Simulation summary

InCuAgPt (Pmmm) / GGA-PBEsol / formation energy -0.18 eV/atom
BiCd2Ba2AsF2 (P4mm), biaxially strained by +1% in the (001) plane / GGA-PBE / electron effective mass 0.20 m_e
SnGe2STe2 (Cm) / mBJ (remark: doubtful) / hole mass (harmonic mean over directions) 0.165 m_e
BiAgO2 (R-3m) / GGA-PBEsol (remark: without LO-TO splitting) / highest zone-center phonon 552 cm-1
Ag2MgHgAs2S6 (P1), +1.5% uniaxial strain along [100] / HSE06+D3(BJ) / theoretical smallest direct gap 2.531 eV
InAlN2 (R-3m) / PET-OMAD-S (machine-learned potential) / volume 10.4 Å³/atom
CdCsBr3 (P63/mmc), +0.5% strain applied along the [0001] axis / PBE0 / theoretical band gap 4.66 eV [experiment: unstrained CdCsBr3 (P63/mmc): optical gap 4.1 eV (experimental value quoted from earlier work)]
B2 CuTi (Pm-3m), CsCl-type input structure / BLYP (remark: doubtful: it includes the strain energy of another functional's geometry) / energy relative to the P-6m2 structure -124.7 meV/atom